When Mg3Hg2S4Se [R3m, No. 160] is calculated with PBEsol, the formation enthalpy is -0.9 eV per atom.

When Sn5CdO6 [P4mm, No. 99] is calculated with LDA (remark: doubtful: it includes the strain energy of another functional's geometry), the formation enthalpy is -1.4 eV per atom.

When AlIn2N3 [Imm2, No. 44] is calculated with PBEsol, the cell parameter a is 3.359 Å, the b lattice parameter is 10.16 Å, the c-axis lattice parameter is 4.787 Å, the density is 6.072 g/cm^3, the mean nearest-neighbour distance is 1.981 Å and the shortest Al–X distance (X in the first shell) is 1.886 Å.

We ran PBEsol on SnGeSi2O8 [Immm, No. 71] (ε_[100] = -1%, uniaxial) and found that its effective mass of electrons is 0.31 m0.

We ran BLYP on Mo5Ta [P2/m, No. 10] and found that its average volume per atom is 17 Å³ per atom.

We ran PET-MAD-S 1.6 (machine-learned potential) on BAlSbAs [Pmc2_1, No. 26] (Pm-ordered, unlike-pair fraction 67%) and found that its total energy with respect to the Pm configuration with 50% unlike-atom pairs is -24.35 meV atom⁻¹.

We ran LDA on In4Se3S [P3m1, No. 156] and found that its hole effective mass (harmonic mean over directions) is 0.105 m0.

When WNbS2Te2 [P-6m2, No. 187] is calculated with PBE+D3(BJ), the formation enthalpy is -0.6 eV per atom.

When LaP5 [P21/m] (+1.5% biaxial strain in the (001) plane) is calculated with MACE-MPA-0+D3(BJ) (machine-learned potential) (remark: doubtful: it relaxed to a cell whose proportions differ from the given one's by over 8%), the strain energy is 3.432 meV atom⁻¹ and the average in-plane stress (σxx + σyy)/2 (tensile > 0) is 1.865 GPa.

We ran r²SCAN0 on Ge7Si [P3m1] (-2.25% uniaxial strain along [11-20], other dimensions held) and found that its computed electronic band gap is 1.5 eV.

When AlIn2As3 [Imm2, No. 44] is calculated with MACE-MPA-0 (machine-learned potential), the average volume per atom is 27 Å³ per atom.

We ran revPBE on TiHfN2 [P4/mmm, No. 123] (+1% (100) biaxial strain, out-of-plane dimension fixed) and found that its density of states within about 0.2 eV of the Fermi energy is 0.408 states/eV per atom and its average Fermi velocity is 7.407 10⁵ m/s.

We ran PBE+D3(BJ) on TaSTe [P-6m2, No. 187] (using the ReSTe cell parameters) and found that its mean nearest-neighbour distance is 2.626 Å and its average of the 6 shortest interatomic distances from the Ta site is 2.626 Å.

When Pd2TeSeS2 [P2_1, No. 4] (pressure: 2 GPa) is calculated with rVV10, the density is 6.381 g/cm^3, the mean nearest-neighbour distance is 2.385 Å, the shortest S–X distance (X in the first shell) is 2.258 Å, the maximum distance from S to its first-shell neighbors is 2.477 Å and the change in cell volume is -7.542 %.

We ran PBE on TiGeSi [P2, No. 3] (pressure: 4 GPa) and found that its density of states within about 0.4 eV of the Fermi energy is 0.365 states/eV per atom.

When Sn2Ge3SiN8 [C2, No. 5] (under biaxial strain of +3.6% in the (001) plane) is calculated with PBE (remark: doubtful), the hole effective mass (harmonic mean over directions) is 1.561 m0.

We ran vdW-DF2 on MgZnSi2N4 [Pc] (-1.2% uniaxial strain along [010]) and found that its effective mass of electrons is 0.35 m0.

We ran LDA on a nanosheet of AlSe and found that its computed direct band gap is 2.805 eV.

When Mn2Bi2O3Se2 [I4/mmm, No. 139] (ε_[100] = +1%, uniaxial) is calculated with PBE (remark: not the ground state), the computed electronic band gap is 0.0 eV.

We ran PBE on L12 Pt3Pb [Pm-3m] and found that its electronic density of states at the Fermi level N(EF) is 0.316 states/eV per atom and its average Fermi velocity is 2.657 10⁵ m/s.

Experimentally, SnSrO3 (Pnma) at ambient pressure has a band gap of 3.9 eV (powder, 295 K, UV-Vis-NIR reflectance). When SnSrO3 [Pm-3m, No. 221] (pressure: 10 GPa) is calculated with PW91, the computed electronic band gap is 1.9 eV.

When SnC [P3m1] is calculated with PBE, the density is 6.601 g/cm^3, the mean nearest-neighbour distance is 2.201 Å, the cell parameter a is 3.595 Å, the c-axis lattice parameter is 14.69 Å and the average of the 4 shortest interatomic distances from the Sn site is 2.202 Å.

We ran HSE06 on a nanosheet of SnZrTe4 (remark: doubtful: this k-mesh is coarse for a metal) and found that its work function φ is 5.5 eV.

When HfPtTe4 [P2/m] is calculated with rev-vdW-DF2, the density is 8.634 g/cm^3, the mean nearest-neighbour distance is 2.775 Å, the cell parameter a is 6.308 Å, the b lattice parameter is 4.016 Å, the c-axis lattice parameter is 6.713 Å and the β (conventional cell) is 91.50 deg.

When ZrCrS2 [Pmm2] (on the lattice of ZrWS2) is calculated with PBE, the density of states within about 0.2 eV of the Fermi energy is 0.506 states/eV per atom, the average Fermi velocity is 2.533 10⁵ m/s, the spin polarization near EF is 44.01 % and the largest on-site spin moment is 2.416 μB.

When SiSn [Pmma, No. 51] is calculated with vdW-DF-C09, the wavenumber of the lowest-lying optical phonon at the Brillouin zone centre (negative if imaginary) is -90.12 cm-1.

When VZrHfN3 [I4mm, No. 107] is calculated with PBEsol, the density of states within about 0.2 eV of the Fermi energy is 0.509 states/eV per atom, the spin polarization near EF is 28.03 %, the Drude ħω_p (rms average over x, y and z) is 5.890 eV, the in-plane Drude plasma frequency is 6.947 eV, the c-axis Drude plasma frequency is 2.745 eV and the direction-averaged resistivity scaling figure of merit (ρ0λ) is 8.549 10⁻¹⁶ Ω m².

We ran PBE on Nb4AsP3 [C2, No. 5] (remark: doubtful) and found that its density of states within about 0.2 eV of the Fermi energy is 0.119 states/eV per atom.

When Fe2BaAs2 (I4/mmm) is measured, the volume is 20.43 Å³/atom (293 K, diffraction). When ThCr2Si2-type Fe2BaAs2 is calculated with PBEsol, the average volume per atom is 19 Å³ per atom.

Experimentally, unstrained ZrO2 (P21/c) has a band gap of 5.5 eV. We ran HSE06@PBE on monoclinic ZrO2 [P21/c] (-0.75% biaxial strain in the (010) plane) and found that its computed electronic band gap is 5.7 eV.

We ran PBEsol on NiRu [R-3m, No. 166] (under biaxial strain of +3% in the (0001) plane) and found that its density of states within about 0.2 eV of the Fermi energy is 1.406 states/eV per atom, its average Fermi velocity is 3.614 10⁵ m/s, its strain energy is 37.33 meV atom⁻¹ and its average in-plane stress (σxx + σyy)/2 (tensile > 0) is 15.64 GPa.

As measured, Ni3Fe (Cu3Au type, Pm-3m) has a saturation moment per atom of 1.2 μB (0 K, ordered state). We ran LAK on Ni3Fe [Cmmm, No. 65] and found that its magnetic moment per atom is 1.3 Bohr magnetons per atom.